At the DFT-PBE level, rocksalt rubidium chloride shows a density of 2.671 g/cm³, a mean distance to the nearest neighbour of 3.350 Å, a lattice constant a of 6.700 Å and a mean distance from the Cl site to its 6 nearest neighbours of 3.350 Å. In experiments on RbCl (Fm-3m), the density is 2.818 g/cm³ (rock salt, 298 K, X-ray density) and a = 6.581 Å (diffraction).